Simulation summary

HSE06 gives La4O12Ti3 [#148] (ε_biax = +0.8% in the (0001) plane) a calculated bandgap of 4.5 eV. Experiment gives unstrained La4O12Ti3 (R-3) a band gap of 3.9 eV (powder, diffuse reflectance).
MACE-MPA-0 (machine-learned potential) predicts that FeN2Ti7 [#225] (remark: not the ground state) has a polycrystalline P-wave velocity of 6.907 km/s, a polycrystalline transverse sound velocity of 3.642 km/s and a Debye temperature from elastic constants of 504.4 K.
BLYP gives FeCo2Rh [Pmm2] (remark: not the ground state; doubtful: it includes the strain energy of another functional's geometry) a ΔE relative to I-4m2 of 2.67 meV per atom.
r2SCAN predicts that Hf3TiFe8 [R3m] (-0.75% biaxial strain in the (10-10) plane) (remark: doubtful) has a net magnetic moment μ of 1.2 μB/atom.
HSE06 gives Ba2CuS6U [#225] (remark: doubtful: it includes the strain energy of another functional's geometry) a formation energy from the elements of -1.5 eV per atom.
MACE-MPA-0 (machine-learned potential) gives HfMgO4Sn [#74] a formation energy from the elements of -2.6 eV per atom.
SevenNet-0 (machine-learned potential) gives Sn2Sb2O7 [C2/m] a lowest ω_opt(Γ) (< 0 if imaginary) of 49.82 1/cm.
GLLB-SC gives Mg2TiS4 [P-3m1] a calculated smallest valence-to-conduction band gap at the same k-point of 3.015 eV.